Computed values

[r²SCAN+rVV10] Fe2Co4InAl (space group R-3m): maximum local spin moment = 2.950 μB
[PBE] Mg3Fe2Ga7 (space group C2/c): maximum local spin moment = 0.000 μB
[PBE] cubic MoK3F6 (space group Fm-3m), pressure: 5 GPa: maximum local spin moment = 2.440 μB
[r2SCAN] cubic SbNi6PO12 (space group F-43m): maximum local spin moment = 1.480 μB
[PBE] rhombohedral PbEuS2 (space group R-3m), -4.5% biaxial (0001) strain at constant perpendicular cell length: maximum local spin moment = 6.564 μB, strain energy = 44.53 meV atom⁻¹, avg. in-plane stress (+ = tension) = -6.308 GPa
[PBEsol] MnSb2F12, two-dimensional structure, uniaxial ΔL/L0 = +1.5% along the in-plane direction orthogonal to a shortest lattice vector: maximum local spin moment = 4.143 μB, strain energy = 0.332 meV atom⁻¹, uniaxial stress (tension positive) = 0.400 N/m
[PBEsol] rhombohedral Co2OS (space group R-3m), AFM stacking of FM (0001) layers: maximum local spin moment = 1.635 μB, ΔE vs. the FM-initialized calculation = -18.64 meV per Co atom
[PBE] MnS (space group P63/mmc), -1.6% uniaxial strain along [11-20]: maximum local spin moment = 3.780 μB [expt.: unstrained MnS (Fm-3m): ordered moment = 4.54 μB (powder, for Mn, 4.2 K, neutron diffraction)]
[r2SCAN] orthorhombic Mn4MoBa5O15 (space group Cmmm): maximum local spin moment = 3.560 μB
[PBE] NbCoP (space group Pnma): maximum local spin moment = 0.000 μB
[PBEsol] tetragonal RuCePO (space group P4/nmm), pressure: 15 GPa (remark: doubtful): maximum local spin moment = 0.001 μB
[r2SCAN] tetragonal MoVO5 (space group P4/n), +1.2% equibiaxial strain in (001): maximum local spin moment = 0.938 μB [expt.: unstrained MoVO5 (P4/n): ordered moment = 0.41 μB (for V, 2 K, neutron powder diffraction)]
[PBE] hexagonal Nd2O3: maximum local spin moment = 2.975 μB [expt.: ordered moment = 1.87 μB (for Nd, give or take 0.1, at 0.28 K, by neutron diffraction, on a polycrystal)]
[r2SCAN] Li2CuMn3O8 (space group R-3m): maximum local spin moment = 2.870 μB
[PBEsol] monoclinic ZnMn2CdS4 (space group Pm) (remark: not the ground state): maximum local spin moment = 4.215 μB
[PBE+U] hollandite-type MnO2, in the ferromagnetic phase: maximum local spin moment = 3.074 μB [expt.: MnO2 (P42/mnm): ordered moment = 2.34 μB (for Mn)]